Simulation summary

crystal & symmetry & case & functional & remark & result & experiment \\
\hline
Pb5Se4Te & C2/m & - & DFT (PBEsol) & - & volume 29.3 Å³ per atom & - \\
Mn2RuC6N6 & P-31m & - & N12 & not the ground state & volume 13.7 Å³ per atom & - \\
AuAgCu & I4mm & - & PET-OMAD-S (machine-learned potential) & - & lowest optical phonon at the zone centre (negative if imaginary) 87.29 cm⁻¹ & - \\
Sc2Te & I4/mmm & ε_biax = -1.5% in the (001) plane & HISS & - & volume 22.0 Å³ per atom & - \\
Ca2SCl2 & R-3m & - & HSE06+BSE & - & binding energy of the lowest direct exciton 1.011 eV; energy of the lowest bright exciton 4.441 eV; refractive index at 589 nm with excitons 2.041 & - \\
InAl2P2As & I-4m2 & ε_biax = -1.5% in the (110) plane & hybrid DFT (HSE06) & - & calculated smallest direct gap 2.399 eV; energy relative to the unstrained cell 3.932 meV/atom; mean in-plane stress, positive in tension -1.851 GPa & - \\
Li4TiSnN4 & C2/m & - & PBEsol+U & - & transverse speed of sound in a polycrystal 4.826 km/s; elastic Debye temperature 749.6 K & - \\
AgMnInS3 & P1 & ε_biax = +1% in the (001) plane & Hartree-Fock & - & magnetic moment 0.00 μB per atom & - \\
InB3AsPSb2 & P1 & - & DFT (r2SCAN) & - & density 5.591 g/cm³; mean distance to the nearest neighbour 2.152 Å; lattice constant a 5.314 Å; lattice constant b 5.335 Å; lattice constant c 6.348 Å; mean distance from P to its 3 nearest neighbours 2.028 Å & - \\
TiPtNiAl & F-43m & - & PET-OMat-S (machine-learned potential) & - & lowest optical phonon at the zone centre (negative if imaginary) 39.69 cm⁻¹ & - \\
LiO & P-62m & - & rSCAN & - & volume 8.0 Å³ per atom & LiO (P63/mmc): volume 8.47 Å³/atom (diffraction) \\
C49 ZrSi2 & - & - & DFT (PBEsol) & without LO-TO splitting & highest zone-center phonon 447 cm⁻¹ & - \\
Zr2VCr & R-3m & with the lattice vectors of Zr2VMo & rev-vdW-DF2 & - & density of states within about 0.4 eV of the Fermi level 1.448 states/eV per atom; spin polarisation near the Fermi level -29.18 %; largest spin moment on one atom 1.850 μB & - \\
stannite CuZn2InS4 & I-42m & - & DFT (r2SCAN) & - & density 4.457 g/cm³; mean distance to the nearest neighbour 2.335 Å; lattice constant a 5.454 Å; lattice constant c 10.96 Å; mean distance from the In site to its 4 nearest neighbours 2.475 Å & - \\
SrAu2Ga & R-3m & - & DFT (r2SCAN) & - & density 9.652 g/cm³; mean distance to the nearest neighbour 2.838 Å; lattice constant a 4.510 Å; lattice constant c 16.15 Å; mean distance from the Ga site to its 6 nearest neighbours 2.678 Å & - \\
LaBiAl2O6 & R3 & - & DFT (PBEsol) & - & formation energy -2.78 eV per atom & - \\
Rb2KInBr4 & P2/m & under uniaxial strain of +2% in the [001] direction, other dimensions fixed & hybrid DFT (HSE06) & - & calculated smallest direct gap 4.007 eV & - \\
Cd5Se3Te2 & Imm2 & - & PET-OMAD-S+D3(BJ) (machine-learned potential) & - & lowest optical phonon at the zone centre (negative if imaginary) 26.10 cm⁻¹ & - \\
In2BiPO8 & Immm & - & r2SCAN+rVV10 & - & volume 11.5 Å³ per atom & - \\
HfTiNbAu & P4mm & - & PET-OMat-S (machine-learned potential) & without LO-TO splitting & highest zone-center phonon 243 cm⁻¹ & - \\
BaCaZn2Ge2 & P-3m1 & - & DFT (r2SCAN) & doubtful & Drude plasma energy (along c) 0.863 eV; resistivity times mean free path, ρλ (along c) 201.6 10⁻¹⁶ Ω m² & - \\
KAu2 & Imma & - & DFT (PBEsol) & without LO-TO splitting & highest zone-center phonon 145 cm⁻¹ & - \\
GeSe & Pmn2_1 & - & hybrid DFT (HSE06) & - & calculated band gap 1.06 eV & GeSe (orthorhombic): band gap 1.2 eV (approximate value) \\
PtRh3 & P4/mmm & - & PBEsol+SOC & - & density of states within about 0.2 eV of the Fermi level 1.379 states/eV per atom; mean Fermi velocity 3.772 10⁵ m/s & - \\
LaRhGe & P-6m2 & - & DFT (PBEsol) & - & elastic constant C13 78.03 GPa; elastic constant C33 96.07 GPa; elastic constant C44 27.04 GPa; Drude plasma energy (mean over directions) 4.277 eV; Drude plasma energy (in the basal plane) 4.465 eV; Drude plasma energy (along c) 3.874 eV & - \\
Y3Fe2Hg & P4/mmm & - & hybrid DFT (HSE06) & not the ground state; doubtful & volume 23.8 Å³ per atom & - \\
CuGaSe2 & P3m1 & - & PET-MAD-S 1.6 (machine-learned potential) & - & lowest optical phonon at the zone centre (negative if imaginary) 53.99 cm⁻¹ & - \\
Al2VAsO8 & F-43m & - & PBEsol+U & - & volume 10.8 Å³ per atom & - \\
Sc5Co4Pd & P4/mmm & - & PET-OMat-S (machine-learned potential) & - & elastic constant C44 51.11 GPa; Poisson's ratio (Hill average) 0.321; longitudinal speed of sound in a polycrystal 5.361 km/s; transverse speed of sound in a polycrystal 2.752 km/s; elastic Debye temperature 365.5 K & - \\
LuLaC2 & R-3m & on the lattice of LuLaO2 & DFT (r2SCAN) & - & calculated band gap 0.00 eV & - \\
Li2MgZrSe4 & P2/m & - & WC & doubtful: it includes the strain energy of another functional's geometry & formation energy -1.32 eV per atom & - \\
AsSeCl & C2/m & 1 GPa & HSE06+D3(BJ) & - & calculated smallest direct gap 1.757 eV & - \\